Simulation summary

DFT (LDA) gives Bi1 Ni1 O3 in P4mm, #99 a D(E) averaged from about 0.2 eV below to about 0.2 eV above EF of 0.356 states/eV per atom. MS2 predicts that Mn1 O3 Si1 in R-3, #148 (using the MnGeO3 cell parameters) has a max. atomic spin moment ms of 4.535 μB. RPBE+D3 predicts that wurtzite AlSb in P63mc (-1.5% uniaxial strain along [0001]) (remark: without LO-TO splitting) has a highest-frequency Γ mode without LO–TO splitting of 327 cm⁻¹. In the lab, unstrained AlSb (F-43m) shows a highest zone-centre phonon of 319 cm⁻¹ (infrared reststrahlen reflectivity). SevenNet-0 (machine-learned potential) predicts that Cu10 Sc1 Sr1 in P6/mmm, #191 (remark: without LO-TO splitting) has a highest-frequency Γ mode without LO–TO splitting of 296 cm⁻¹. DFT (PBEsol) gives FePtNi6 in P4/mmm (-1.5% biaxial strain in the (001) plane) a magnetic moment of 0.8 μB/atom. DFT (r2SCAN) predicts that a sheet of Bi2Te2Se (+0.75% biaxial strain in its plane) has an electron affinity of 4.7 eV. DFT (PBEsol) predicts that C1 Nb1 in F-43m, #216 (+1.5% uniaxial deformation along [111]) has a D(E) averaged from about 0.2 eV below to about 0.2 eV above EF of 0.494 states/eV per atom, an average Fermi velocity of 5.404 10⁵ m/s, a strain energy Es of 1.871 meV per atom and a uniaxial normal stress (compression negative) of 3.058 GPa. PBE0@PBE predicts that Bi2 Sb2 Sn1 Te7 in P3m1, #156 (remark: doubtful: the step to a band edge, which was taken from another method's bands, may not hold here) has a computed smallest direct gap of 0.777 eV.